Computed values

DFT-r2SCAN predicts that cubic ScCuZnAl [F-43m] has a unit cell dimension a of 6.248 angstrom.
Experimentally, KAgF3 (Pnma) has a = 6.269, b = 8.302, c = 6.184 Å (293 K, diffraction, on the paper's own axes). DFT-r2SCAN predicts that KAgF3 [Pnma] has a unit cell dimension a of 6.158 angstrom, a b lattice parameter of 8.536 angstrom, a lattice parameter c of 6.028 angstrom, a volumetric mass density of 4.275 g/cm³, an average distance from each atom to its closest neighbor of 2.246 angstrom and a shortest interatomic distance of 2.114 angstrom.
DFT-r2SCAN gives cadmium replacing indium (Cd_In) in rhombohedral Sc2InGaN4 [R3m] (1 in 4) a unit cell dimension a of 3.175 angstrom, a lattice parameter c of 30.88 angstrom, a mean dopant–neighbour distance over the 6 closest atoms of 2.365 angstrom and a change in cell volume per atom of 0.402 %.
Experiment gives Cr2GaN (hexagonal, P63/mmc) a density of 6.82 g/cm³ (calculated from lattice parameters). DFT-PBEsol gives rhombohedral Cr2GaN [R3m] a unit cell dimension a of 2.826 angstrom, a lattice parameter c of 18.61 angstrom, a volumetric mass density of 7.267 g/cm³, an average distance from each atom to its closest neighbor of 2.101 angstrom and a shortest interatomic distance of 1.922 angstrom.
In the lab, MgCu2O3 (Pmmn) shows a = 4, b = 9.35, c = 3.19 Å (diffraction, on the paper's own axes). DFT-r2SCAN predicts that güggenite (MgCu2O3) has a unit cell dimension a of 4.021 angstrom, a b lattice parameter of 9.350 angstrom and a lattice parameter c of 3.179 angstrom.
DFT-r2SCAN gives antimony replacing nickel (Sb_Ni) in wolframite-type nickel tungsten oxide (1 in 4) (remark: not the ground state) a unit cell dimension a of 4.732 angstrom, a b lattice parameter of 5.688 angstrom, a lattice parameter c of 5.015 angstrom, a mean dopant–neighbour distance over the 6 closest atoms of 2.199 angstrom and a change in cell volume per atom of 6.072 %.
Experimentally, Fe2NiP (I-4) has a = 9.04, c = 4.462 Å (rhabdite, Ni3P type, single crystal, natural meteorite crystal, X-ray diffraction). DFT-r2SCAN gives schreibersite (Fe2NiP) a unit cell dimension a of 8.989 angstrom, a lattice parameter c of 4.403 angstrom, a volumetric mass density of 7.519 g/cm³, an average distance from each atom to its closest neighbor of 2.255 angstrom and a shortest interatomic distance of 2.207 angstrom.
DFT-PBEsol gives zinc replacing nickel (Zn_Ni) (site 2 of 5) in tetragonal VNi12Ga3 [P4/mmm] (4.17% Zn) a unit cell dimension a of 3.551 angstrom, a lattice parameter c of 13.94 angstrom, a mean dopant–neighbour distance over the 12 closest atoms of 2.504 angstrom and a change in cell volume per atom of 0.683 %.